With PBEsol, we obtain for cubic Ta<sub>2</sub>RuRh in Fm-3m a V/N of 15.6 Å³/atom. Calculations on tetragonal CsLiMnTe<sub>2</sub> in I-4m2 (under biaxial strain of +1.6% in the (001) plane) with MS-B86bl (remark: not the ground state) yield a largest local magnetic moment (spin contribution) of 4.414 Bohr magnetons, an E(ε) − E(0) of 2.310 meV atom⁻¹ and a mean in-plane stress (negative in compression) of 0.632 GPa. With SCAN, we obtain for cubic HfZr<sub>3</sub>O in Pm-3m a V/N of 18.4 Å³/atom. With optB88-vdW, we obtain for BaMgAl2Ga in F222 a density of states N(E) averaged over approximately E<sub>F</sub> ± 0.4 eV of 0.382 states/eV per atom. Calculations on rhombohedral CaAgZn<sub>2</sub> in R3m with PET-MAD-S 1.6 (machine-learned potential) yield an elastic tensor component C<sub>44</sub> of 16.80 GPa, a Hill-averaged Poisson ratio of 0.283, a longitudinal sound speed in the polycrystalline material of 3.571 km/s, a shear sound speed (polycrystalline) of 1.964 km/s and a Debye temperature from elastic constants of 235.8 K. With HSE06, we obtain for monoclinic TaOsRh<sub>2</sub> in C2/m a density of states N(E) averaged over approximately E<sub>F</sub> ± 0.4 eV of 0.489 states/eV per atom. Calculations on tetragonal CaNiPdSi<sub>2</sub> in I-4m2 with PBEsol yield an E<sub>form</sub> of -0.74 eV/atom. Calculations on monoclinic ordered K<sub>0.5</sub>Na<sub>0.5</sub>GeH<sub>3</sub> in Pm with PBEsol yield an E<sub>form</sub> of -0.10 eV/atom. With HSE03+SOC, we obtain for monoclinic Ta<sub>9</sub>Sn<sub>2</sub>Pb in C2/m a calculated band gap E<sub>g</sub> of 0.00 eV. With r2SCAN-L, we obtain for orthorhombic TaRh<sub>2</sub> in Cmmm (under biaxial strain of +1.6% in the (001) plane) a density of states N(E) averaged over approximately E<sub>F</sub> ± 0.2 eV of 0.482 states/eV per atom, an E(ε) − E(0) of 7.728 meV atom⁻¹ and a mean in-plane stress (negative in compression) of 5.322 GPa. Calculations on tetragonal FeCu<sub>4</sub>S<sub>4</sub> in I-42m (3 GPa) with r²SCAN yield an a of 5.277 Å, a c-axis length of 10.41 Å, a crystallographic density D<sub>x</sub> of 5.020 g cm⁻³, an average nearest-neighbour interatomic distance of 2.264 Å, a minimum first-shell coordination distance d<sub>min</sub> of Cu of 2.257 Å and a d<sub>max</sub> from Cu to its first coordination shell of 2.281 Å. Experimentally, CuF2 (monoclinic distorted rutile, P21/c) has an ordered moment of 0.75 μB (for Cu, neutron powder diffraction). With r2SCAN+D3(BJ), we obtain for CuF2 in Cmce a highest Γ-point phonon frequency of the simulation cell of 561.1 1/cm and a largest local magnetic moment (spin contribution) of 0.790 Bohr magnetons.